lanthanum dititanate (La₂Ti₂O₇) in Cmc2₁, -2.4% uniaxial strain along [010] | PBEsol | cell volume per atom 12.3 Å^3/atom [experimental value: unstrained La2Ti2O7 (P21): volume 12.65 Å³/atom (diffraction)]
PbSnTe₂ in Pmma, +0.5% biaxial strain in the (001) plane | PBEsol | strain energy 0.248 meV/atom | avg. in-plane stress (+ = tension) 0.283 GPa